Calculations on GeS (space group Pnma) (on the lattice of GeSe) with rev-vdW-DF2 yield a calculated band gap of 1.4 eV. In the lab, unstrained GeS (orthorhombic layered, Pnma) shows a band gap of 1.69 eV (80 K, optical absorption).
With PBE, we obtain for PbSrF<sub>4</sub> (space group R-3m) (+1% biaxial strain in the (0001) plane) a calculated band gap of 4.7 eV.
Calculations on WMoO6 (space group P4mm) (+0.75% biaxial strain in the (001) plane) with HSE06@PBE yield a calculated band gap of 1.8 eV.
Calculations on thiospinel Co<sub>2</sub>NiS<sub>4</sub> (+0.75% biaxial strain in the (001) plane) with PBEsol yield a calculated band gap of 0.0 eV. Experiment gives unstrained Co2NiS4 (spinel, Fd-3m) a band gap of 0 eV (metallic, no gap).
Calculations on Zn2AsBr (space group R3m) with HSE06 yield a calculated band gap of 0.3 eV.
Calculations on wurtzite BeO (space group P6<sub>3</sub>mc) with HSE06 yield a calculated band gap of 9.3 eV. In experiments on it, the band gap is 10.5 eV (300 K, average over anisotropy).
With HSE06@PBE, we obtain for CaCsH<sub>3</sub> (space group Pm-3m) (+2% biaxial strain in the (111) plane, other dimensions held) a calculated band gap of 4.2 eV.
With r2SCAN, we obtain for stishovite (SiO<sub>2</sub>) (space group P4<sub>2</sub>/mnm) a calculated band gap of 6.4 eV. When it is measured, the optical gap is 8.75 eV (single crystal, 290 K, optical absorption threshold).
With HSE06@PBE, we obtain for Na2Te (space group Fm-3m) (+2.4% uniaxial strain along [111]) a calculated band gap of 2.6 eV.
With HSE06@PBE, we obtain for cubic perovskite ZnRbF<sub>3</sub> (space group Pm-3m) a calculated band gap of 6.0 eV.
With LDA, we obtain for SnTi<sub>2</sub>Ba<sub>3</sub>O<sub>9</sub> (space group Cmmm) a calculated band gap of 2.2 eV.
Calculations on perovskite MgGeO<sub>3</sub> (-3% uniaxial strain along [001]) with HSE06@PBE yield a calculated band gap of 4.9 eV. When unstrained MgGeO3 (Pbca) is measured, the optical gap is 5.68 eV (polycrystal, 295 K, diffuse reflectance).
With LAK, we obtain for Te<sub>2</sub>SeO<sub>9</sub> (space group P-3m1) a calculated band gap of 0.0 eV.
Calculations on HfRuN (space group Pm) with PBEsol yield a calculated band gap of 0.0 eV.
With PBE+D3(BJ), we obtain for Bi<sub>2</sub>Se<sub>3</sub> (space group Pnma) (-2.4% biaxial strain in the (010) plane) a calculated band gap of 0.7 eV. Measurements on unstrained Bi2Se3 (tetradymite, R-3m) find a band gap of 0.27 eV (298 K).
With rev-vdW-DF2, we obtain for CoNi4Si10 (space group R-3m) (+1.5% uniaxial strain along [0001], other dimensions held) a calculated band gap of 0.0 eV.
Calculations on GeSi<sub>3</sub>C<sub>4</sub> (space group Cm) (+4.5% shear strain between [001] and [010]) with AM05 yield a calculated band gap of 1.8 eV.
With HSE06@PBE, we obtain for GeSiO<sub>4</sub> (space group P2<sub>1</sub>) (-0.8% biaxial strain in the (001) plane) a calculated band gap of 6.1 eV.
Calculations on Sn<sub>2</sub>Au (space group Pbca) (+0.75% biaxial strain in the (001) plane) with SCAN yield a calculated band gap of 0.0 eV. In the lab, unstrained Sn2Au (Pbca) shows a band gap of 0 eV (a metal, no gap).
With HSE06@PBE, we obtain for SnCdO<sub>2</sub> (space group P4mm) (at 0.5 GPa) a calculated band gap of 1.0 eV.
With PW91, we obtain for Al<sub>3</sub>PAs<sub>2</sub> (space group P3m1) (+0.5% biaxial strain in the (0001) plane) a calculated band gap of 1.4 eV.
With PBE, we obtain for Hf<sub>2</sub>BiKO<sub>6</sub> (space group Amm2) a calculated band gap of 3.6 eV.
Calculations on Sn<sub>2</sub>S<sub>3</sub>Se (space group P3m1) with HSEsol yield a calculated band gap of 1.5 eV.
With r2SCAN+rVV10, we obtain for PdCoRu<sub>2</sub>Si<sub>8</sub> (space group P2/m) a calculated band gap of 0.0 eV.